## GdNbO$_4$ (gadolinium niobium oxide) (space group C2/c)
DFT-r2SCAN results
density: 6.85 g/cm³
energy above competing phases: -113 meV/atom
cohesive energy: 7.05 eV/atom

## ZnBe$_3$Te$_4$ (zinc beryllium telluride) (space group I-42m)
G0W0 from r2SCAN (with r2SCAN's spin-orbit coupling added) results
computed least direct gap by G0W0 with spin-orbit coupling: 2.89 eV
computed excess of the least direct gap over the band gap by G0W0 with spin-orbit coupling: 0.00 eV

## BaAl4O7 (space group C2/c), (11-1) surface
DFT-r2SCAN results
surface energy: 1.32 J/m²

## rock-salt MgSe (space group Fm-3m)
derived from AFQMC on cohesion (with the RPA's size correction) results
correlation contribution to the cohesive energy: 1.22 eV per atom

## NaBaBS$_3$ (space group C2/m), (111) face
r2SCAN+rVV10 results
surface energy: 0.52 J/m²

## Mo$_6$ZnSi (molybdenum zinc silicide) (space group Pm-3)
DFT-r2SCAN results
shear modulus: 133 GPa
Young's modulus: 339 GPa

## La-Ru compound La$_4$Ru (space group I4$_1$/amd)
DFT-r2SCAN results
shear modulus: 16 GPa
Young's modulus: 40 GPa

## Ca2CoTeO6 (space group P21/c)
r2SCAN+U results
volume: 11.8 Å³ per atom

## Ba2O(SO4) (space group C2/m)
DFT-r2SCAN results
energy of formation: -2.50 eV per atom

## Co-Ni compound Co$_4$Ni$_3$ (space group I4/mmm)
DFT-r2SCAN results
largest atomic moment: 1.98 μB
magnetisation: 1.49 T
size of the spin polarisation at Fermi level: 67.4 %
lead of parallel spins over the best other order: 19 meV per magnetic atom

## Al$_2$Si$_2$O$_7$ (space group C2/c)
a fit to the RPA's screening (on r2SCAN's bands) results
inverse range of the screening: 1.44 Å⁻¹

## sulvanite Cu3VS4 (space group P-43m), (111) surface
r2SCAN+rVV10 results
remark: may be polar
surface energy: 0.83 J/m²

## CuAsSe (space group Pbcn)
DFT-r2SCAN results
net moment: 0.00 μB per atom

## Dy$_3$Co$_6$Ge$_5$ (dysprosium cobalt germanide) (space group Immm)
DFT-r2SCAN results
energy of formation: -0.49 eV per atom

## Hf3ZrO8 (space group P1)
DFT-HSE06 results
volume: 11.2 Å³ per atom

## NdFeSi$_3$ (neodymium iron silicide) (space group I4mm)
DFT-r2SCAN results
remark: 4f levels left out
computed band gap: 0.00 eV

## Sc2GeN (space group P63/mmc)
r2SCAN+rVV10 results
mean linear thermal expansion at 300 K in the full quasi-harmonic approximation by r2SCAN: 9.8 10⁻⁶/K
share of the positive part of the expansion at 300 K that modes with a negative Grüneisen parameter cancel, by r2SCAN: 0.00 %
lowest thermal expansion in any direction at 300 K by r2SCAN: 5.5 10⁻⁶/K
highest thermal expansion in any direction at 300 K by r2SCAN: 11.3 10⁻⁶/K

## CaAl2Si2-type BaCd2As2 (space group P-3m1)
r2SCAN+rVV10 results
energy of formation: -0.80 eV per atom

## KInTe$_2$ (potassium indium telluride) (space group I4/mcm)
AFQMC on cohesion (with the RPA's size correction) results
cohesive energy by AFQMC: 2.914 eV per atom
share of the cohesive energy that comes from correlation: 43 %

## C$_{12}$TeF$_{10}$ (space group P2$_1$)
r2SCAN+rVV10 results
computed band gap: 2.83 eV

## Li$_2$SrCl$_4$ (lithium strontium chloride) (space group I-42d)
DFT-r2SCAN results
net moment: 0.00 μB per atom

## Mn-Co-Ga compound MnCo$_5$Ga$_6$ (space group Immm)
DFT-r2SCAN results
largest atomic moment: 3.36 μB
magnetisation: 0.00 T
size of the spin polarisation at Fermi level: 0.00 %
lead of parallel spins over the best other order: -17 meV per magnetic atom

## ZrNF (space group P21/c)
diffusion Monte Carlo on cohesion (with LDA's fixed nodes) results
cohesive energy by diffusion Monte Carlo: 6.703 eV per atom

## SrCoN (space group P42/mmc), (001) surface
DFT-r2SCAN results
surface energy: 1.18 J/m²

## Mg5P8 (space group C2/m)
DFT-r2SCAN results
shear modulus: 49 GPa
Young's modulus: 117 GPa

## MnCu7 (space group Fm-3m), (100) surface
DFT-r2SCAN results
surface energy: 1.66 J/m²

## orthorhombic Co$_2$Si
DFT-r2SCAN results
bulk modulus: 237 GPa

## Zn$_3$MoN$_4$ (zinc molybdenum nitride) (space group Pmn2$_1$)
the RPA on formation and cohesion (on r2SCAN's orbitals) results
cohesive energy by the RPA: 3.82 eV per atom
formation energy by the RPA: -0.22 eV per atom

## AlAsO$_4$ (space group I-4)
DFT-r2SCAN results
volume: 16.3 Å³ per atom
lab value: AlAsO4 (P3121): volume 13.68 Å³/atom (diffraction)

## Nd-Au-Bi compound Nd$_3$Au$_3$Bi$_4$ (space group I-43d)
DFT-HSE06 results
remark: 4f levels left out
computed band gap: 0.72 eV

## Cu3Mn3S8 (space group R-3m)
DFT-r2SCAN results
largest atomic moment: 3.21 μB
magnetisation: 0.40 T
size of the spin polarisation at Fermi level: 64 %
lead of parallel spins over the best other order: 38 meV per magnetic atom

## Sr2MnMoO6 (space group P21/c)
r2SCAN+U results
net moment: 0.00 μB per atom